Calculated properties

Cd2I3Cl3 [C2, No. 5] by PBEsol → b 6.475 Å, crystallographic density Dx 3.506 g cm⁻³, mean distance to the closest neighbouring atom 2.571 Å, angle β between the conventional lattice vectors a and c 126.2 °, shortest Cl–X distance (X in the first shell) 2.489 Å, longest Cl bond length in the first coordination shell 2.560 Å
Au8WMo [Cmmm, No. 65] by HSE06 → mean atomic volume 17.0 A^3/atom
Co2CaSiSb [I4mm, No. 107], biaxially strained by -2.4% in the (001) plane by r²SCAN → a-axis length 3.880 Å, unit-cell edge length c 11.08 Å, crystallographic density Dx 6.129 g cm⁻³, mean distance to the closest neighbouring atom 2.435 Å, shortest Sb–X distance (X in the first shell) 2.475 Å, longest Sb bond length in the first coordination shell 2.475 Å
chalcopyrite CdGeP2 [I-42d], -1.5% uniaxial strain along [001], other dimensions held by PBEsol (remark: without LO-TO splitting) → top zone-centre optical mode 387 cm⁻¹
Zn6S2Te3Se [Cm, No. 8] by r²SCAN → ΔEf -0.69 eV/atom
In2IBr [P-1, No. 2] by rVV10 (remark: without LO-TO splitting) → top zone-centre optical mode 168 cm⁻¹
CoAuSe2 [P63/mmc, No. 194] by HSE06 → lowest optical-branch frequency at the BZ center (negative for an imaginary mode) 27.33 cm⁻¹
Pt2PdK2Te4 [Fmmm, No. 69] by HLE17 → directionally averaged hole effective mass (harmonic mean) 0.884 m0
CuBiTe [Pmn21] by LDA (remark: doubtful) → average DOS within approximately ±0.2 eV of the Fermi level 0.332 states/eV per atom
cesium silver bismuth chloride double perovskite [Fm-3m, No. 225] by PBEsol → directionally averaged hole effective mass (harmonic mean) 0.393 m0, polycrystalline shear modulus in the Voigt-Reuss-Hill approximation 10.07 GPa, isotropic Young's modulus in the Voigt–Reuss–Hill (VRH) scheme 27.20 GPa, second-order elastic constant C11 48.79 GPa, second-order elastic constant C12 20.88 GPa; vs experiment: C11 = 42.8 GPa (single crystal, 293 K, Brillouin light scattering), C12 = 21.2 GPa (single crystal, 293 K, Brillouin light scattering)
TiSi2C3 [Imm2, No. 44] by SevenNet-0 (machine-learned potential) → ΔEf -0.27 eV/atom
ZnRu2V [P4/mmm, No. 123] by PBEsol → Debye temperature derived from elastic moduli 428.0 K
Ni6BSn2 [Fm-3m, No. 225] by r²SCAN → a-axis length 7.550 Å, crystallographic density Dx 9.266 g cm⁻³, mean distance to the closest neighbouring atom 2.102 Å
Al4Ru5Mo [P4/mmm, No. 123] by PBEsol (remark: without LO-TO splitting) → top zone-centre optical mode 345 cm⁻¹
A15 PtMo3 by r²SCAN → incompressibility 286 GPa
RhAu [P-6m2, No. 187] by r²SCAN → crystallographic density Dx 15.75 g cm⁻³, mean distance to the closest neighbouring atom 2.795 Å, a-axis length 2.795 Å, unit-cell edge length c 4.673 Å, ⟨d⟩ from the Au site to its 12 NNs 2.817 Å
HgZnCd2Te4 [Pmm2] by r²SCAN → ΔEf -0.46 eV/atom
RbLi2PSeS3 [Cm, No. 8] by r2SCAN+D4 → directionally averaged hole effective mass (harmonic mean) 1.761 m0, largest normal-mode wavenumber at the simulation cell's Brillouin-zone center 542.9 cm⁻¹, formation energy referenced to the I-42m phases of Li2RbPS4 and Li2RbPSe4 2.286 meV/atom
PtRhMo [I4mm, No. 107] by RPA@r2SCAN → ΔEf -0.26 eV/atom
CuK4P2S8 [P-1, No. 2] by PBEsol → ΔEf -0.82 eV/atom
AgZnSr [P-6m2, No. 187] by r²SCAN → ΔEf -0.26 eV/atom
silicon carbide (SiC) [Imm2, No. 44], biaxially strained by +0.8% in the (100) plane by r²SCAN (remark: without LO-TO splitting) → top zone-centre optical mode 898 cm⁻¹; vs experiment: unstrained SiC (3C (zinc blende), F-43m): highest zone-centre phonon = 797.5 cm⁻¹ (292 K, FTIR reflectance)
Sn2NiInPd [P3m1, No. 156], using the PdAuNiSn2 cell parameters by rMS-RPBEl → average DOS within approximately ±0.2 eV of the Fermi level 0.483 states/eV per atom
PtNb2 [P4/nmm, No. 129] by r2SCAN+SOC → mean atomic volume 17.2 A^3/atom